Simulation summary

- tetragonal Pb₂HfTiO₆ in P4mm, no. 99: DFT (PBE) formation energy -2.46 eV/atom
- monoclinic Ge₃Si₃N₈ in C2, no. 5, ε_[001] = -1%, uniaxial: DFT (PBEsol) volume 10.4 Å³/atom
- tetragonal Ca₆PBiCl₆ in P4/mmm, no. 123: DFT (PBE) formation energy -1.91 eV/atom
- YSc2AlN4 in P4mm: DFT (PBE) calculated smallest direct gap 0.426 eV
- monoclinic Mg₂VAlO₅ in Cc, no. 9: DFT (r2SCAN) net magnetic moment 0.22 μB/atom
- zinc-blende aluminum arsenide: DFT (PBEsol) static dielectric constant 11.5; vs measured: static permittivity 10.06 (300 K, derived from the measured refractive index)
- Hf3Si3N8 in R3: PBE0@PBE calculated band gap 4.77 eV
- EuPt2B2 in C2/c: PBE+U net magnetic moment 1.40 μB/atom